DFT results

Within optB88-vdW, Ba$_{2}$Pd$_{2}$S$_{3}$Se (space group C2) is found to have a calculated VBM–CBM gap of 0.32 eV.

6H-ZnS (space group P63mc) was studied in HSE06, where its calculated VBM–CBM gap equals 3.34 eV. When it is measured, the band gap is 3.84 eV (6H).

Cu2ZnSiSSe3 (space group P1) was studied in GW (G₀W₀@HSE06), where its calculated VBM–CBM gap equals 2.26 eV.

Within r2SCAN, Fe (space group Fm-3m) (+1.5% uniaxial strain along [111], other dimensions held) is found to have a calculated VBM–CBM gap of 0.00 eV. Measurements on unstrained Fe (Im-3m) find a band gap of 0 eV (a metal, no gap).

Within PBEsol, Al$_{2}$As$_{2}$In$_{3}$Sb$_{3}$ (space group R3m) (-3% biaxial strain in the (0001) plane) is found to have a calculated VBM–CBM gap of 0.00 eV.

Within PBEsol, O$_{2}$Si (space group P6$_{3}$22) (-2.4% uniaxial strain along [11-20]) is found to have a calculated VBM–CBM gap of 5.53 eV. In the lab, unstrained O2Si (α-quartz, P3121) shows a band gap of 8.9 eV.

Within HISS, AuCoSn$_{6}$ (space group R$\bar{3}$) is found to have a calculated VBM–CBM gap of 0.00 eV.

FIN$_{2}$Sr$_{4}$ (space group R$\bar{3}$m) was studied in r2SCAN, where its calculated VBM–CBM gap equals 1.99 eV.

Within LDA, PbSe$_{5}$Sn$_{4}$ (space group C2/m) (-1.2% biaxial strain in the (001) plane) is found to have a calculated VBM–CBM gap of 0.00 eV.

Within HSEsol, Ga$_{4}$MnRu$_{5}$ (space group P4/mmm) (on the lattice of MnCo5Ga4) is found to have a calculated VBM–CBM gap of 0.00 eV.

Au$_{3}$BrI$_{2}$ (space group Imm2) was studied in HSEsol, where its calculated VBM–CBM gap equals 0.96 eV.

Within LAK, CoNiGeSi (space group Pm) is found to have a calculated VBM–CBM gap of 0.00 eV.

KN3 (space group R-3m) was studied in GW (G₀W₀@HSE06), where its calculated VBM–CBM gap equals 7.37 eV.

Within HSE06, Al2B3P4As (space group R3m) is found to have a calculated VBM–CBM gap of 1.15 eV.

Within DSH, GaO (space group P4$_{1}$2$_{1}$2) is found to have a calculated VBM–CBM gap of 5.88 eV.

Hg$_{3}$Mg$_{2}$Te$_{7}$Zn$_{2}$ (space group R3m) (-1.5% biaxial strain in the (10-10) plane) was studied in r2SCAN, where its calculated VBM–CBM gap equals 0.50 eV.

Ca$_{2}$NiO$_{6}$Pd (space group R3) was studied in HSE06, where its calculated VBM–CBM gap equals 2.74 eV.

CH$_{4}$N$_{2}$Se (space group Pmc2$_{1}$) was studied in HSE06+D3, where its calculated VBM–CBM gap equals 4.02 eV.

ClCuLaO$_{7}$Ta$_{2}$ (space group P4/mmm) was studied in PBEsol+DMFT, where its calculated VBM–CBM gap equals 1.62 eV.

Within SCAN, AsBa$_{2}$N$_{4}$V (space group P4mm) is found to have a calculated VBM–CBM gap of 0.00 eV.

AlInS$_{2}$Se (space group Cmc2$_{1}$) (+3% biaxial strain in the (010) plane) was studied in LMBJ, where its calculated VBM–CBM gap equals 2.29 eV.

CsCuF$_{6}$ (space group R$\bar{3}$) (+1% biaxial strain in the (10-10) plane) was studied in DD-RSH-CAM, where its calculated VBM–CBM gap equals 6.13 eV.

Within r2SCAN, CoHfMnPt (space group Pmmm) (+1% biaxial strain in the (001) plane) is found to have a calculated VBM–CBM gap of 0.00 eV.

Within PBEsol, monoclinic Ba$_{2}$BiO$_{6}$Ta (+1.5% biaxial strain in the (010) plane) is found to have a calculated VBM–CBM gap of 2.32 eV. Experiment gives Ba2BiO6Ta (R-3) a band gap of 3.2 eV (film, 40 nm, optical absorption).

NbCo2Si (space group Fm-3m) was studied in HSE06, where its calculated VBM–CBM gap equals 0.00 eV.

Within TPSS, C$_{8}$MoSi$_{7}$ (space group P3m1) is found to have a calculated VBM–CBM gap of 0.00 eV.

Within HSE06, Al$_{2}$CNOSc (space group R$\bar{3}$m) is found to have a calculated VBM–CBM gap of 1.10 eV.

Within PBEsol+DMFT, NiSe$_{2}$ (space group C2/m) is found to have a calculated VBM–CBM gap of 0.00 eV.

C14H10N2 (space group P21/c) was studied in HSE06+D3(BJ), where its calculated VBM–CBM gap equals 3.35 eV.

C$_{3}$H$_{5}$N$_{3}$O$_{8}$ (space group Cmc2$_{1}$) (-1.5% biaxial strain in the (001) plane) was studied in HSE06+D3(BJ), where its calculated VBM–CBM gap equals 5.58 eV.

Within HSE06, IrLiSnTi (space group F$\bar{4}$3m) is found to have a calculated VBM–CBM gap of 1.78 eV.

WAl5 (space group R32) was studied in HSE06, where its calculated VBM–CBM gap equals 0.00 eV.